First-principles data

zinc selenide; PET-MAD, harmonic, on a structure that the potential relaxed and DFT didn't; TO(Γ) frequency: 208 cm-1 [lab value: zone-centre TO phonon = 205 cm⁻¹ (zincblende)]
Sc-Ag compound ScAg₂ [I4/mmm, #139]; GGA-PBEsol; length of lattice vector a: 3.504 angstrom; c lattice constant: 8.805 angstrom [lab value: a = 3.519, c = 8.992 Å (MoSi2 type)]
chalcopyrite copper indium diselenide [I4̄2d, #122]; BLYP; elastic constant C33: 61.2 GPa; elastic constant C44: 28.9 GPa; elastic constant C66: 29.0 GPa
cubic barium stannate; BLYP; length of lattice vector a: 4.228 angstrom [lab value: a = 4.116 Å (cubic)]
indium(III) chloride [C2/m, #12]; B3LYP (remark: it relaxed far from the starting structure); calculated Eg: 5.24 eV
rock salt manganese(II) oxide [Fm3̄m, #225]; vdW-DF3-opt2 (remark: in its own antiferromagnetic order); net magnetization: 0.00 μ_B/atom
CsSmGeSe4 [P212121], on the r2SCAN+rVV10 structure; r2SCANh (remark: 4f levels left out); calculated Eg: 2.62 eV [lab value: band gap = 2.2 eV]
BaSn5 [P6/mmm]; BEEF-vdW; length of lattice vector a: 5.477 angstrom; c lattice constant: 7.304 angstrom [lab value: a = 5.368, c = 7.097 Å (hexagonal, AlB2-derived variant, 300 K, powder x-ray diffraction with Si internal standard)]